Computed values

Task: estimate the r2SCAN meta-GGA result for the (0 1 -1) surface of SnTlS3 (space group P-1).
Answer: specific surface energy 0.12 J/m2

Task: estimate the r2SCAN meta-GGA result for NiFe8 (space group I4/mmm).
Answer: minimum anti-site pair energy 0.04 eV

Q: What does r2SCAN+rVV10 give for CuPt2Ti (space group I4/mmm)?
A: The D_calc is 14.79 g/cm^3, the formation energy ΔE_cp relative to the most competing phases is -82 meV/atom, the cohesive energy is 6.14 eV atom⁻¹ and the electronic density of states at the Fermi level N(E_F) is 0.42 per eV per atom.

Q: What does r2SCAN+rVV10 give for Cr3TiTe8 (space group P-3m1)?
A: The weighted surface energy of the Wulff shape is 0.42 J/m2, the surface area fraction of the dominant form on the equilibrium crystal shape is 54 %, the flatness of the Wulff polyhedron is 2.66, the elongation of the Wulff polyhedron is 1, the particle sphericity from the Wulff construction is 0.79 and the energy of formation for a particle 5 nanometres in size is -0.369 eV atom⁻¹.

Q: What does r2SCAN meta-GGA give for the (2 1 1) surface of BiSc2Te (space group Pbcm)?
A: The specific surface energy is 0.82 J/m2.

Q: What does r2SCAN meta-GGA give for a neutral Se monovacancy (V_Se) in In2Ba4Te2Se5 (space group P4/mbm) (in the selenium-rich limit)?
A: The energy of formation is 2.40 eV.

Q: What does r2SCAN+rVV10 give for the (100) surface of Li2Mg3Cl8 (space group C2/m)?
A: The E_vac − E_VBM is 8.67 eV.

Task: estimate the r2SCAN meta-GGA result for Cl at an interstitial site (Cl_i) in Zr2Y2N3 (space group C2/m).
Answer: change in total cell magnetisation on addition of one chlorine atom 0.00 μ_B

Q: What does r2SCAN+rVV10 give for Zr2Sb (space group I4/mmm)?
A: The calculated electronic band gap is 0.00 eV.

Q: What does r2SCAN meta-GGA give for the (0 1 0) surface of Pd5Mg2Te (space group Pbam)?
A: The work function φ is 4.46 eV.

Q: What does r2SCAN meta-GGA give for Fe5Sn (space group C2/m)?
A: The bulk modulus B_0 is 153 GPa.

Task: estimate the r2SCAN+rVV10 result for calcium indate (CaIn2O4) (space group Fd-3m).
Answer: volume 14.2 Å^3/atom

Task: estimate the RPBE result for the (0001) surface of Fe9ZrHf2 (space group R-3m) (slab: large).
Answer: carbon adsorption energy calculated with the RPBE functional 1.34 eV, oxygen adsorption energy calculated with the RPBE functional -1.68 eV and RPBE adsorption energy difference E_ads(C) − E_ads(O) 3.02 eV

Task: estimate the HSEsol result for Zn8Ge8Sb15S (space group C2).
Answer: calculated electronic band gap 0.00 eV

Task: estimate the r2SCAN meta-GGA result for Sc4C2Se (space group R-3m) (remark: the magnetic order is undecided).
Answer: maximum atomic magnetic moment μ_max 0.04 μ_B, magnetization 0.03 T and absolute DOS spin polarization at E_F 45 %

Task: estimate the HSE06 hybrid DFT result for Cu3TaTeS3 (space group R3m).
Answer: calculated lowest direct bandgap 3.12 eV, calculated band-gap energy (incl. SOC) 2.40 eV, D_calc 5.38 g/cm^3 and formation energy ΔE_cp relative to the most competing phases -5 meV/atom

Task: estimate the r2SCAN+rVV10 result for Cu3KS2 (space group C2/m).
Answer: volume 17.4 Å^3/atom
Measurements on it find a volume of 18.23 Å³/atom (diffraction).

Q: What does r2SCAN+rVV10 give for YbAgSn (space group P-6m2)?
A: The volume is 23.3 Å^3/atom.
In experiments on it, the volume is 24.03 Å³/atom (diffraction).

Q: What does r2SCAN meta-GGA give for the (1 1 0) surface of Ag3Pd2Li (space group Cmmm)?
A: The specific surface energy is 1.16 J/m2.

Q: What does r2SCAN meta-GGA give for the (0001) surface of hcp scandium?
A: The work function φ is 3.60 eV.
As measured, Sc (P63/mmc) has a work function of 3.5 eV.

Q: What does RPBE give for the (0 0 1) surface of AuPd2Hf2 (space group Cmcm)?
A: The non-dissociative N2 adsorption energy with the RPBE functional is -0.79 eV.

Task: estimate the HSE06 hybrid DFT result for BiNbO4 (space group Pnna).
Answer: calculated lowest direct bandgap 4.45 eV and calculated band-gap energy (incl. SOC) 4.09 eV
Experimentally, it has an optical gap of 3.08 eV (at an unstated temperature, by diffuse reflectance, on a polycrystal). Experimentally, BiNbO4 (P-1) has a band gap of 3.36 eV (powder, diffuse reflectance).

Task: estimate the r2SCAN meta-GGA result for ZnAl2S4 (space group I-4).
Answer: D_calc 2.82 g/cm^3, formation energy ΔE_cp relative to the most competing phases -23 meV/atom and cohesive energy 4.12 eV atom⁻¹
When ZnAl2S4 (wurtzite, P63mc) is measured, the density is 2.63 g/cm³ (prepared at 1100 C, pycnometry).

Q: What does r2SCAN meta-GGA give for the (01-2) surface of Ti4Ta2Nb5 (space group P-1)?
A: The specific surface energy is 2.25 J/m2.

Q: What does r2SCAN meta-GGA give for FeMoTa4 (space group Cmmm)?
A: The bulk modulus B_0 is 216 GPa.

Q: What does r2SCAN+rVV10 give for the (11-1) surface of BaBS3 (space group P21/c)?
A: The specific surface energy is 0.50 J/m2.

Task: estimate the vdW-DF3-opt2 result for Ta3Te2 (space group I4/mmm).
Answer: magnetic moment 0.00 μB per atom

Task: estimate the DFT (PBEsol) result for Nb18CrGa11 (space group C2).
Answer: calculated electronic band gap 0.00 eV

Q: What does HSE06 hybrid DFT give for ZnSrB2O5 (space group C2)?
A: The calculated electronic band gap is 5.54 eV.

Q: What does r2SCAN meta-GGA give for the (2 1 1) surface of V9NiO15 (space group P-1)?
A: The specific surface energy is 1.36 J/m2.

Q: What does r2SCAN meta-GGA give for rosiaite-type lead metaantimonate?
A: The bulk modulus B_0 is 106 GPa.

Task: estimate the HSE06 hybrid DFT result for AgSrO2 (space group C2/m).
Answer: magnetic moment 0.00 μB per atom